formula; symmetry; case; observed; method; remark; formation energy [eV per atom]
alpha-tungsten trioxide; #130; -; WO3 (yellow, P21/c): formation enthalpy -200.8 kcal/mol (298 K); revTPSS; doubtful: it includes the strain energy of another functional's geometry; -1.96
VMoSeTe3; #164; -; -; RPBE; doubtful: it includes the strain energy of another functional's geometry; -0.29
HfZrTaO6; #164; P-3m1-type order, 33% pairs of dissimilar atoms; -; MACE-MPA-0 (machine-learned potential); -; -3.24
Pb2HfSnO6; #225; -; -; MACE-MPA-0 (machine-learned potential); -; -2.12
NaLiIn2Te2; P-3m1; -; -; PET-OMat-S (machine-learned potential); -; -0.39
Co2NiSn2S2; #12; -; -; LDA; doubtful: it includes the strain energy of another functional's geometry; -0.49
TaNbO4; #14; -; -; vdW-DF-cx; doubtful: it includes the strain energy of another functional's geometry; -2.70
SrGeTeS6; #162; -; -; r2SCAN; -; -0.38
CuHf; #221; -; -; RPBE; -; -0.07
D03 Fe3Ga; Fm-3m; -; -; PBEsol; doubtful: it includes the strain energy of another functional's geometry; -0.11
Hg6S2Se3Te; #156; -; -; vdW-DF2; doubtful: it includes the strain energy of another functional's geometry; -0.09
SnPb4Ge5; #82; -; -; PET-OMat-S (machine-learned potential); -; 0.21
TaMoS2Se2; P3m1; -; -; PET-OMat-S (machine-learned potential); doubtful: it includes the strain energy of another functional's geometry; -0.82
half-Heusler MnPtSb; -; -; -; PBEsol; -; -0.26
HfPtSSe3; #156; -; -; r2SCAN+rVV10; doubtful: it includes the strain energy of another functional's geometry; -1.08
Zr8CN7; C2/m; -; -; PET-MAD-S 1.6 (machine-learned potential); -; -1.89
galena (lead sulfide); #225; starting from the Pmmn structure; formation enthalpy -100.4 kJ/mol (298 K); PET-MAD-S 1.6 (machine-learned potential); -; -0.71
AlGa7PAs7; #8; -; -; PBE; -; -0.36
ZrSnS2Se2; Pm; -; -; PBE+D3(BJ); -; -0.91
WReS4; P-3m1; -; -; PBE+D3(BJ); -; -0.66
GeSnSe2Te; #160; -; -; LDA; doubtful: it includes the strain energy of another functional's geometry; -0.21
SrCaRuO4; #107; -; -; vdW-DF-cx; doubtful: it includes the strain energy of another functional's geometry; -2.29
α-magnesium antimonide; -; -; formation enthalpy -71.7 kcal/mol (298 K); PBE; -; -0.37
Sn3Ge4Se7; #12; -; -; optB86b-vdW; doubtful: it includes the strain energy of another functional's geometry; -0.36
NbMoS4; -; sheet; -; PBE; -; -0.96
Sc2GaAlO6; Cm; -; -; PBE; doubtful: it includes the strain energy of another functional's geometry; -2.89
Hf2WGeO8; #3; -; -; PBEsol; -; -2.67
MgPt2In3; R3m; -; -; PBEsol; doubtful: it includes the strain energy of another functional's geometry; -0.52
PZT 50/50; #123; -; -; WC; -; -2.53
YAg2; #139; -; formation enthalpy -79.8 kJ/mol (high-temperature direct synthesis calorimetry); PBE; -; -0.34
Zr3TiO6Se2; #6; -; -; r2SCAN; -; -2.98
LaMoN3; #99; -; -; PBE; -; -0.90